{"compound": "ZrTaSi2Te2", "space_group": "No. 74", "method": "r²SCAN+D3(BJ)", "theoretical density [g/cm^3]": 7.490, "mean nearest-neighbor separation [Å]": 2.697, "a [Å]": 5.075, "b-axis length [Å]": 5.078, "unit cell dimension c [Å]": 20.08, "average nearest-neighbor distance around Ta (CN = 8) [Å]": 2.794}
{"compound": "Mg2Pd2Al", "space_group": "No. 71", "method": "r2SCAN", "E_f [eV/atom]": -0.7}
{"compound": "Mg2Pb3S5", "space_group": "No. 166", "system": "under uniaxial strain of +2% in the [1-100] direction, other dimensions fixed", "method": "MACE-MPA-0 (machine-learned potential)", "wavenumber of the lowest-lying optical phonon at the Brillouin zone centre (negative if imaginary) [cm⁻¹]": 30.53}
{"compound": "Hf3SnO8", "space_group": "No. 215", "method": "PET-OMAD-S (machine-learned potential)", "aggregate compressional wave velocity V_P [km/s]": 5.107, "shear sound speed (polycrystalline) [km/s]": 1.680, "elastic-constant Debye temperature T_D [K]": 256.6}
{"compound": "zinc-blende BP", "space_group": "F-43m", "system": "-2% uniaxial strain along [110]", "observed": "unstrained BP (zinc blende, F-43m): highest zone-centre phonon = 794 cm⁻¹ (300 K, Raman scattering)", "method": "r2SCAN", "remark": "without LO-TO splitting", "ω_max(Γ) [cm⁻¹]": 842}
{"compound": "PbC2Si5", "space_group": "No. 8", "method": "LDA", "density of electronic states g(E) within roughly 0.2 eV on either side of the Fermi level [states/eV per atom]": 0.279}
{"compound": "ReFeB2", "space_group": "No. 38", "system": "with the lattice vectors of MnFeB2", "method": "HSE06", "remark": "doubtful", "wavenumber of the lowest-lying optical phonon at the Brillouin zone centre (negative if imaginary) [cm⁻¹]": 222.1}
{"compound": "BeZn2CdSe4", "space_group": "No. 111", "method": "MACE-MPA-0 (machine-learned potential)", "E_f [eV/atom]": -0.7}
{"compound": "wurtzite BeO", "space_group": "P63mc", "system": "+2% biaxial strain in the (10-10) plane, other dimensions held", "method": "LDA", "elastic strain energy [meV per atom]": 9.261, "mean biaxial stress (tension positive) [GPa]": 10.70}
{"compound": "Zr2TaNb5S12", "space_group": "No. 1", "method": "PBEsol", "bulk modulus B [GPa]": 66}
{"compound": "Ag2CdGeS2Te2", "space_group": "No. 5", "method": "LDA", "remark": "doubtful: the gap is so narrow that the bands may be inverted", "hole conductivity effective mass (directional harmonic mean) [m_0]": 0.781}
{"compound": "K2Pd3Te4", "space_group": "No. 69", "method": "HSE06", "atomic volume [Å3/atom]": 31}
{"compound": "Cs2V2TeSSe4", "space_group": "P1", "method": "WC", "remark": "doubtful: it includes the strain energy of another functional's geometry", "E_f [eV/atom]": -0.8}
{"compound": "Sr2Zn3CdO6", "space_group": "No. 5", "method": "r²SCAN+D3(BJ)", "theoretical VBM–CBM gap [eV]": 1.4}
{"compound": "SrHg2Al2", "space_group": "No. 139", "method": "RPA@r²SCAN", "E_f [eV/atom]": -0.3}
{"compound": "Cd4Hg2S4TeSe", "space_group": "No. 1", "method": "HSE06", "theoretical density [g/cm^3]": 5.931, "mean nearest-neighbor separation [Å]": 2.582, "a [Å]": 7.399, "b-axis length [Å]": 7.400, "unit cell dimension c [Å]": 7.412, "average nearest-neighbor distance around Te (CN = 4) [Å]": 2.795}
{"compound": "CsKLi4AsP", "space_group": "Pmm2", "method": "r²SCAN+rVV10", "E_f [eV/atom]": -0.7}
{"compound": "Ca2La2Ir", "space_group": "No. 123", "method": "HSE06", "density of electronic states g(E) within roughly 0.2 eV on either side of the Fermi level [states/eV per atom]": 0.672}
{"compound": "Hf4SnPbAs6", "space_group": "No. 121", "system": "+0.8% biaxial strain parallel to (100)", "method": "SevenNet-l3i5 (machine-learned potential)", "remark": "without LO-TO splitting", "ω_max(Γ) [cm⁻¹]": 222}
{"compound": "Sc2Br4ICl", "space_group": "No. 8", "method": "rVV10", "wavenumber of the lowest-lying optical phonon at the Brillouin zone centre (negative if imaginary) [cm⁻¹]": 49.62}
{"compound": "Cs2Li2SnO4", "space_group": "No. 12", "system": "with the lattice vectors of Rb2Li2SnO4", "method": "PBEsol", "wavenumber of the lowest-lying optical phonon at the Brillouin zone centre (negative if imaginary) [cm⁻¹]": 68.86, "⟨ε_∞⟩": 4.226, "orientationally averaged refractive index in the long-wavelength limit": 2.056}
{"compound": "MgBeSe2", "space_group": "No. 122", "method": "SG4", "theoretical VBM–CBM gap [eV]": 2.5}
{"compound": "lithium iodate (LiIO3)", "space_group": "No. 31", "observed": "LiIO3 (P63): band gap = 4.43 eV (experimental indirect gap at room temperature)", "method": "GW (G0W0@r²SCAN)", "theoretical VBM–CBM gap [eV]": 4.6}
{"compound": "NbPtAl2", "space_group": "No. 123", "system": "under uniaxial strain of +1.5% in the [001] direction, other dimensions fixed", "method": "LDA", "density of electronic states g(E) within roughly 0.2 eV on either side of the Fermi level [states/eV per atom]": 0.465, "average Fermi velocity [10⁵ m/s]": 4.251}